Simulation summary

Within DFT-LDA, ZrMnIr (#74) is found to have a total magnetic moment per atom of 0.00 μB per atom. TiVCr<sub>2</sub>N<sub>4</sub> (#25) (pressurized to 1.5 GPa) was studied in mBEEF (remark: doubtful), where its total magnetic moment per atom equals 0.38 μB per atom. Within DFT (PBEsol), Fe<sub>13</sub>Ge<sub>3</sub> (#221) (-1.5% axial strain in the [110] direction) is found to have a total magnetic moment per atom of 1.53 μB per atom. Within OFR2, Co<sub>2</sub>AlSi (#225) (ferromagnetic configuration) is found to have a total magnetic moment per atom of 0.30 μB per atom. Within TM, Fe3CoPd2Ni6 (P4mm) (+1.5% biaxial strain in the (110) plane) is found to have a total magnetic moment per atom of 1.27 μB per atom. Within HSE06 hybrid DFT, Eu<sub>3</sub>Bi<sub>2</sub> (#167) is found to have a total magnetic moment per atom of 4.20 μB per atom. Within DFT-LDA, MnAl<sub>2</sub>Ga (#194) (spin spiral with a rotation angle of 90°) is found to have a total magnetic moment per atom of 0.00 μB per atom. CoRh<sub>2</sub>Se<sub>4</sub> (#12) (shear strain of +5.4% between the [001] and [010] directions) was studied in DFT (PBEsol), where its total magnetic moment per atom equals 0.10 μB per atom. Within DFT (PBEsol), Fe<sub>3</sub>CoSi<sub>4</sub> (#146) (biaxially strained by +3.6% in the (0001) plane, cell otherwise fixed) is found to have a total magnetic moment per atom of 0.36 μB per atom. Fe<sub>3</sub>Se<sub>4</sub> (#12) was studied in DFT (PBEsol), where its total magnetic moment per atom equals 0.42 μB per atom. As measured, it has a saturation moment per atom of 0.09857 μB (experimental value quoted from Adachi 1961). MnIrZn<sub>4</sub> (#12) (+1% axial strain in the [100] direction) was studied in DFT (PBEsol), where its total magnetic moment per atom equals 0.00 μB per atom. rutile-type NiF<sub>2</sub> was studied in DFT (PBEsol) (remark: not the ground state), where its total magnetic moment per atom equals 0.67 μB per atom. Within DFT-LDA, Tl2MnSiTe4 (I-42m) is found to have a total magnetic moment per atom of 0.00 μB per atom. Tl<sub>2</sub>MnSiSe<sub>4</sub> (#121) was studied in DFT (PBEsol), where its total magnetic moment per atom equals 0.00 μB per atom. Within DFT (PBEsol), HfTiMoS<sub>6</sub> (#146) is found to have a total magnetic moment per atom of 0.17 μB per atom. Within r²SCAN+D3(BJ), VSe<sub>5</sub> (#63) (ferromagnetic configuration) is found to have a total magnetic moment per atom of 0.17 μB per atom.